Calculated properties

| compound | symmetry | system | method | remark | result | observed |
|---|---|---|---|---|---|---|
| ZnAl | R-3m | - | r2SCAN, for the best-conducting or the mean polarisation | - | first plasmon energy Ep (best-conducting or mean polarisation) 14.29 eV | - |
| beta-tellurium dioxide | - | - | HSE06, on the structure from r2SCAN | - | optical dielectric constant ε∞ calculated with HSE06 4.30 | TeO2 (alpha, tetragonal paratellurite, P41212): electronic permittivity 5.38 (single crystal, along c, 300 K, FT-IR reflectance) |
| LiPtCrO4 | P4122 | double counting: following, bands: r2scan, kelvin: 600, wavelength: 633 | r2SCAN+DMFT at 600 K with no U on the anions | - | theoretical paramagnetic bandgap Eg in the dynamical mean-field theory optics calculation 2.0 eV; 633 nm optical reflectivity within DMFT 20 %; optical absorption coefficient α at λ = 633 nm (DMFT) 0.0 per μm; photon energy at which an insulator's DMFT absorption coefficient reaches 5 μm⁻¹ 2.4 eV; solar absorptance αs of a 200 nm thick film (DMFT) 25 % | - |
| Cu3NbO4 | I-42m | - | r2SCAN+U | - | theoretical direct gap Eg^dir 0.79 eV | - |
| ZnBe4Te5 | P3m1 | - | DFT-r2SCAN | - | V/N 24 Å³ per atom | - |
| FeIr7 | Fm-3m | - | DFT-r2SCAN | - | largest site-resolved magnetic moment 3.40 μ_B; μ0M 0.00 T; magnitude of the spin polarisation P at the Fermi energy 0.00 %; E(lowest non-FM order) − E(FM) -101 meV per magnetic atom | - |
| (NO)(CO2)(BF4) | Cm | - | DFT-HSE06 | - | theoretical direct gap Eg^dir 4.50 eV | - |
| Ta3VO8 | Cmmm | - | DFT-r2SCAN | - | mass density 8.68 g/cm³; decomposition energy (negative if stable) 25 meV/atom; cohesive energy 7.20 eV atom⁻¹ | - |
| Sr2AuSi3 | P6/mmm | - | DFT-r2SCAN | - | G 52 GPa; modulus of elasticity in tension 125 GPa | - |
| SrGa2H6 | Pa-3 | - | DFT-HSE06 | - | ω_max(Γ) in HSE06 without LO-TO splitting 1757 cm-1 | - |
| KBaSb | F-43m | temperature: 900, bands: hse06, doping: 19 | r2SCAN's bands fitted to HSE06's (without spin-orbit coupling) | - | HSE06 band gap of the band structure used (negative for band overlap) 1.77 eV | - |
| ZnAl10O16 | R3m | - | DFT-HSE06 | - | a-axis lattice thermal conductivity at room temperature (BTE, HSE06) 21.64 W/(m K); lattice thermal conductivity κb at room temperature from HSE06 BTE calculations 21.64 W/(m K); lattice thermal cond. κ_latt ∥ c (T = 300 K, HSE06, Boltzmann eq.) 21.49 W/(m K); MFP below which phonons contribute 50% of κ_lat at room temperature (HSE06, BTE) 107.2 nm; isotopically pure mean κL at room temperature (HSE06, BTE) 22.14 W/(m K); Γ_4ph/Γ_total of heat-carrying modes (300 K, BTE, HSE06) 2.3 % | - |
| Ra2SiSb4 | I-42d | temperature: 300 | DFT-r2SCAN | - | highest principal lattice thermal conductivity (LTC) at room temperature from an r2SCAN phonon BTE calculation 0.57 W/(m K); isotropic average of the lattice thermal conductivity tensor at room temperature without isotopic disorder (phonon Boltzmann equation, r2SCAN meta-GGA) 0.55 W/(m K); four-phonon (4ph) share of scattering among the phonons responsible for heat transport at room temperature from the Peierls–Boltzmann equation in r2SCAN 8.3 %; Λ50 at room temperature (phonon BTE, r2SCAN) 21.1 nm; κph,a (300 K, r2SCAN BTE) 0.57 W/(m K); lattice contribution to the thermal conductivity along b at room temperature (Boltzmann transport, r2SCAN meta-GGA) 0.57 W/(m K) | - |
| Lu2ZnS4 | P-3m1 | gap: HSE06, wavelength: 589, thickness: 500 | r2SCAN+rVV10 with independent particles and HSE06's gap, at long wavelengths | - | n(0) (IPA) 2.41; IPA birefringence Δn(0) in the static limit 0.002 | - |
| VB4 | Pnnm | - | DFT-r2SCAN | - | bulk elastic modulus 233 GPa | - |
| Y2Pd2O7 | Fd-3m | - | DFT-r2SCAN | - | electronic part of the relative permittivity at the r²SCAN level 7.90 | - |
| ErCoH6 | R-3m | - | TASK | 4f levels left out | theoretical Eg 1.9 eV | - |
| Na3NdCl6 | R3 | - | at 0 K, r2SCAN+rVV10 | - | largest linear electro-optic coefficient at constant strain 1.50 pm/V; clamped Pockels figure of merit n³r maximised over direction 6.3 pm/V; maximum clamped n³r/ε (ε along the applied field) 1.00 pm/V | - |
| PdGaO2 | P63/mmc | - | DFT-r2SCAN | - | phonon-limited resistivity at room temperature along the most conductive direction (r2SCAN) 3.99 uOhm cm; resistivity anisotropy ρ_max/ρ_min (r2SCAN) 19.58; phonon-limited resistivity at 77 K from the Ziman formula (r2SCAN) 0.91 uOhm cm; r2SCAN relative temperature coefficient of the electron-phonon resistivity, d(ln ρ)/dT, at room temperature 0.394 % per K; Drude momentum relaxation time at room temperature calculated with r²SCAN 55.5 fs; Drude plasma frequency calculated with r2SCAN 3.89 eV | - |
| Ag2BeGeTe4 | I-4 | temperature: 300, bands: hse06, carriers: electrons, doping: 19 | perturbation theory (r2SCAN) | - | ε∞ (AMSET input) 11.3 | - |
| YMgAu4 | F-43m | (331) surface | DFT-r2SCAN | - | γ_surf 0.9 J m-2 | - |
| Rb2PdGe2Cl12 | C2/m | - | r2SCAN+rVV10 | - | formation energy from the elements -1.3 eV atom⁻¹ | - |
| Li2GeSe3 | Amm2 | - | r2SCAN+rVV10 | - | net magnetization 0.0 μB/atom | - |
| Fe4CoAlSi4 | P4mm | - | DFT-r2SCAN | - | mass density 6.75 g/cm³; decomposition energy (negative if stable) 22 meV/atom; cohesive energy 4.89 eV atom⁻¹; electronic density of states at the Fermi level N(EF) 0.17 per eV per atom | - |
| Rb2NaTlZn6O8 | P21 | temperature: 300 | Boltzmann equation in r2SCAN | - | directionally averaged lattice thermal conductivity κL at room temperature from the r2SCAN phonon BTE 1.22 W/(m K); lowest principal lattice thermal conductivity at room temperature from the phonon Boltzmann equation with r2SCAN force constants 0.94 W/(m K); κL anisotropy (max/min) at room temperature from the r²SCAN phonon BTE 1.62; mean phonon Γ/ω (r2SCAN, 300 K) 3.6 %; relative coherence contribution to the lattice thermal conductivity at room temperature (r2SCAN) 34 % | - |
| anorpiment (arsenic trisulfide) | - | - | r2SCAN+D4 | - | minimum optical phonon frequency at q = 0 12 cm-1; highest zone-centre vibrational frequency including the LO shift 392 cm-1; out-of-plane static relative permittivity εr 5.47 | - |
| TiNbN2 | P63/mmc | (10-11) surface | DFT-r2SCAN | - | γ_surf 2.0 J m-2 | - |
| Hf6Ni5Sb8 | I-4 | - | DFT-r2SCAN | - | V/N 19 Å³ per atom | - |
| Cs2Mg3W4O16 | I-42d | - | r2SCAN+U | - | bulk elastic modulus 15 GPa | - |
| Sm3Si6N11 | P4bm | - | DFT-r2SCAN | - | bulk elastic modulus 159 GPa | - |
| Bi2MoO6 | Aea2 | - | DFT-HSE06 | - | theoretical direct gap Eg^dir 3.51 eV; theoretical band gap with SOC 3.47 eV; mass density 7.85 g/cm³; decomposition energy (negative if stable) -4 meV/atom | Bi2MoO6 (Pca21): band gap 2.7 eV (approximate value); Bi2MoO6 (γ''): density 7.85 g/cm³ (X-ray density, X-ray diffraction) |
| Os2IrSi4 | I41/a | - | DFT-r2SCAN | - | net magnetization 0.0 μB/atom | - |